Computed values

Calculations on Cu2ZnSiTe4 (space group I-42m) with strained cells' levels (r2SCAN, without spin-orbit coupling) yield an electrons' deformation potential of 4.3 eV.
With DFT (r2SCAN), we obtain for LuMoO4 (space group P-1) (temperature: 300) a lattice thermal conductivity along c at 300 K by the Boltzmann equation in r2SCAN of 6.11 W/(m K).
Calculations on MgNi4Y (space group F-43m) (wavelength: 800, thickness: 10) with DFT (PBEsol) yield a yellowness b* of 10, a chroma C* of 10, a share of sunlight that a flat surface absorbs of 37 %, a transmittance of daylight through a film 10 nm thick of 31 %, a width of the hyperbolic range of photon energy of 0.00 eV and a contrast of the reflectance between polarisations at 800 nm of 0 points.
Calculations on LaAuO3 (space group C2/m) with hybrid DFT (HSE06) yield a theoretical band gap of 3.6 eV.
Calculations on HgGa4As4Se (space group R3m) with r2SCAN+rVV10 yield an energy of formation of -0.4 eV per atom.
Calculations on CdMg3S4 (space group R-3m) with HSEsol yield a static permittivity of 17.
With DFT (r2SCAN), we obtain for rutile FeF2 (space group P42/mnm) a largest atomic moment of 3.39 μB, a magnetisation of 0.00 T and a lead of parallel spins over the best other order of -34 meV per magnetic atom. Measurements on it find an ordered moment of 4.05 μB (rutile, powder, for Fe, neutron diffraction). Measurements on FeF2 (amorphous) find a saturation moment per atom of 1.3 μB (film, approximate; saturated at high field, below 21 K, magnetization).
With DFT (r2SCAN), we obtain for SrSi2B2O8 (space group Pnma) a bulk modulus of 98 GPa.
Calculations on Bi2O6Te(101) (space group Cmce) with DFT (r2SCAN) yield a surface energy of 0.9 J/m².
Calculations on C3HfTi5 (space group C2/m) with DFT (r2SCAN) yield a shear modulus of 111 GPa and a Young's modulus of 278 GPa.
With r2SCAN+rVV10, we obtain for alpha-arsenic telluride (space group C2/m) a volume of 29 Å³ per atom. Experimentally, it has a volume of 28.45 Å³/atom (diffraction).
Calculations on ZrMo2Al4 (space group I4/mmm) with anisotropic Eliashberg theory in r2SCAN yield a superconducting temperature by anisotropic Eliashberg theory in r2SCAN, with any correction for spin-orbit coupling of 0.0 K.
With DFT (r2SCAN), we obtain for M'-type yttrium tantalate (element: O) a mean screening shift of O 1s of 1.60 eV.
With DFT (r2SCAN), we obtain for Ge3Hf2Si (space group Pmma) a volume of 17 Å³ per atom.
Calculations on the (111) surface of MnAl2Si (space group P42/mnm) (no spin) with DFT (r2SCAN) (remark: may be polar) yield a surface energy of 1.8 J/m².
Calculations on monoclinic copper germanium sulfide(13-1) with DFT (r2SCAN) (remark: may be polar) yield a surface energy of 0.5 J/m².